Simulation summary

At the GGA-PBEsol level, ScBi2GaO6 [R-3] (under biaxial strain of -3% in the (0001) plane) shows a theoretical band gap of 2.41 eV.
At the r²SCAN level, vacancy-ordered double perovskite cesium tin(IV) chloride (under biaxial strain of +2.4% in the (001) plane) shows a theoretical band gap of 3.19 eV. Experiment gives unstrained Cs2SnCl6 (Fm-3m) an optical gap of 4.39 eV (powder, UV-vis absorption edge).
At the GGA-PBEsol level, Pb4SeS3 [Pm-3m] (remark: doubtful: the gap is so narrow that the bands may be crossed or inverted) shows a theoretical band gap of 0.05 eV.
At the GGA-PBEsol level, Hg2CuTi-type Mn2CoGe (remark: doubtful) shows a theoretical band gap of 0.00 eV.
At the LAK level, InVTe4 [P21/m] (spin polarisation off) shows a theoretical band gap of 0.00 eV.
At the rev-vdW-DF2 level, Sr2Zr2Se3Te3 [Amm2] shows a theoretical band gap of 0.00 eV.
At the mBJ level, H2ZnSO5 [P-1] (under biaxial strain of -3.6% in the (100) plane, other dimensions fixed) shows a theoretical band gap of 7.44 eV.
At the HSE level, beta-Zn2V2O7 [C2/m] shows a theoretical band gap of 3.66 eV.
At the PW91 level, Hf2P [P-62m] (under biaxial strain of -3% in the (0001) plane) shows a theoretical band gap of 0.00 eV.
According to GW (G0W0@PBE), cubic cesium lead chloride [Pm-3m] (under biaxial strain of +1.6% in the (001) plane) has a theoretical band gap of 3.60 eV.
According to MS2, a sheet of vanadium disulfide has a theoretical band gap of 0.38 eV.
According to HSEsol, ScLuAl2O6 [I-42m] has a theoretical band gap of 4.71 eV.
At the GW (G0W0@LDA) level, WMoS4 [P-6m2] (under biaxial strain of -2.4% in the (0001) plane) shows a theoretical band gap of 1.31 eV. In the lab, unstrained WMoS4 (alloy, P63/mmc) shows a band gap of 1.4 eV (photoluminescence at ambient conditions).
According to GW (G0W0@PBE), MoSeTe [P-6m2] (under biaxial strain of -1% in the (0001) plane) (remark: doubtful) has a theoretical band gap of 0.94 eV.
According to HSE, Al2NP [P3m1] (+2.4% biaxial strain in the (0001) plane) has a theoretical band gap of 0.40 eV.
At the rev-vdW-DF2 level, Sn3ZnO4 [Cm] shows a theoretical band gap of 1.18 eV.